{"formula": "tetragonal MgCdZn2O4", "sg": "P4mm", "xc": "PBE", "remark": "doubtful", "reciprocal of the direction-averaged inverse hole effective mass [mₑ]": 0.654}
{"formula": "monoclinic selenium", "sg": "C2/m", "xc": "PBEsol+D3(BJ)", "volume [Å³/atom]": 21.0, "experimental value": "Se (P21/c): volume 29.81 Å³/atom (299 K, diffraction)"}
{"formula": "orthorhombic Al3As2Sb", "sg": "Imm2", "case": "+1% strain applied along the [010] axis", "xc": "HSE06@PBE", "calculated direct gap E_g,dir [eV]": 1.649}
{"formula": "Ti3Se5S", "case": "atomically thin sheet, in-plane ε_xx = ε_yy = +0.5%", "xc": "PET-MAD-S 1.6 (machine-learned potential)", "strain-induced change in total energy [meV/atom]": 0.475, "avg. in-plane σ_2D (tension > 0) [N/m]": 0.419}
{"formula": "tetragonal zinc oxide", "sg": "P4/nmm", "xc": "r²SCAN+rVV10", "min. optical phonon freq. at Γ (imag. as negative) [1/cm]": -209.0}
{"formula": "monoclinic KHAs2O6", "sg": "P21/c", "case": "+3.6% biaxial strain parallel to (100), zero out-of-plane strain", "xc": "PBE", "average nearest-neighbour interatomic distance [Å]": 1.707, "d_min(O–first shell) [Å]": 1.008, "first-shell O bond distance (max.) [Å]": 1.951}
{"formula": "ThAl", "sg": "Cmcm", "case": "+2.4% uniaxial strain along [100]", "xc": "AM05", "average DOS within approximately ±0.2 eV of the Fermi level [states/eV per atom]": 0.991, "average Fermi velocity [10⁵ m/s]": 3.579, "strain-induced change in total energy [meV/atom]": 2.427, "σ (uniaxial, tension positive) [GPa]": 1.453}
{"formula": "orthorhombic Cs2CoSe2", "sg": "Ibam", "case": "under biaxial strain of +1.6% in the (100) plane", "xc": "PET-OMat-S (machine-learned potential)", "remark": "not the ground state", "strain-induced change in total energy [meV/atom]": 1.969, "average of the two in-plane principal stresses (tension taken as positive) [GPa]": 0.530}
{"formula": "monoclinic Mg5Cd2O7", "sg": "C2/m", "case": "under biaxial strain of -3% in the (001) plane", "xc": "PBEsol", "first-shell Mg bond distance (max.) [Å]": 2.245, "ε_⊥ (normal to the (001) plane) [%]": 2.377}
{"formula": "rhombohedral PbMgSeTe", "sg": "R3m", "xc": "vdW-DF", "enthalpy of formation [eV atom⁻¹]": -0.81}
{"formula": "orthorhombic tridymite (silica)", "sg": "C2221", "case": "-2% strain applied along the [001] axis", "xc": "PBE", "first-shell Si bond distance (max.) [Å]": 1.625}
{"formula": "tetragonal Ba2PbSn3O9", "sg": "P4/mmm", "case": "[100]–[001] shear strain: +3.6%", "xc": "PBE", "calculated direct gap E_g,dir [eV]": 1.207}
{"formula": "rhombohedral Co3PtPd8Ni4", "sg": "R3m", "xc": "PBEsol", "calculated bandgap energy [eV]": 0.00}
{"formula": "rock-salt lanthanum monotelluride", "xc": "WC", "volume [Å³/atom]": 32.7, "experimental value": "volume 32.91 Å³/atom (diffraction)"}
{"formula": "tetragonal NaMnAs", "sg": "P4/nmm", "xc": "PET-OMat-S (machine-learned potential)", "enthalpy of formation [eV atom⁻¹]": -0.33}
{"formula": "monoclinic B3N2P", "sg": "C2/m", "xc": "PBE+D2", "remark": "doubtful: it includes the strain energy of another functional's geometry", "enthalpy of formation [eV atom⁻¹]": -0.50}